First-principles data

Task: estimate the r2SCAN-L result for Ba2HgS5 (Pnma, No. 62).
Answer: enthalpy of formation -1.31 eV atom⁻¹

Q: What does DFT (r2SCAN) give for heazlewoodite (Ni3S2)?
A: The enthalpy of formation is -0.43 eV atom⁻¹.
Experimentally, Ni3S2 (R32) has a formation enthalpy of -47.5 kcal/mol (298 K, H2-H2S equilibrium).

Q: What does DFT (PBE) give for α-MnSO4?
A: The enthalpy of formation is -1.40 eV atom⁻¹.
In experiments on MnSO4 (Cmcm), the formation enthalpy is -254.6 kcal/mol (298 K, evaluated from literature data).

Q: What does PET-OMATPES (a learned potential that was trained on r2SCAN), at its own relaxed structure and not DFT's give for pyrite-type OsSe2?
A: The enthalpy of formation is -0.28 eV atom⁻¹.
In the lab, it shows a formation enthalpy of -136 kJ/mol (powder, 298 K, torsion effusion decomposition pressures).

Q: What does rVV10 give for AlB2-type ScB2 (P6/mmm)?
A: The enthalpy of formation is -0.80 eV atom⁻¹.
Experimentally, it has a formation enthalpy of -63.3 kcal/mol (298 K).

Q: What does vdW-DF2 give for tetragonal CsO2?
A: The enthalpy of formation is -1.10 eV atom⁻¹.
As measured, CsO2 (I4/mmm) has a formation enthalpy of -286 kJ/mol, or -0.988 eV/atom (298 K).

Q: What does DFT (r2SCAN) give for MnPSe3 (R-3, No. 148)?
A: The enthalpy of formation is -0.51 eV atom⁻¹.

Q: What does DFT (r2SCAN) give for half-Heusler LiCdP (F-43m, No. 216)?
A: The enthalpy of formation is -0.57 eV atom⁻¹.

Task: estimate the r2SCAN+D3 result for C15 ZrZn2 (Fd-3m).
Answer: enthalpy of formation -0.38 eV atom⁻¹
As measured, it has a formation enthalpy of -148 kJ/mol (298 K).

Q: What does MS2 give for FeSi-type OsSi (P213)?
A: The enthalpy of formation is -0.23 eV atom⁻¹.
In experiments on OsSi (P213), the formation enthalpy is -65.2 kJ/mol, or -0.338 eV/atom (298 K).

Task: estimate the revTPSS result for CaCu5-type LaNi5 (P6/mmm, No. 191).
Answer: enthalpy of formation -0.22 eV atom⁻¹
Measurements on LaNi5 (P6/mmm) find a formation enthalpy of -159.1 kJ/mol (298 K, HCl solution calorimetry).

Task: estimate the PBE+D3 result for full-Heusler Cu2MnIn.
Answer: enthalpy of formation 0.10 eV atom⁻¹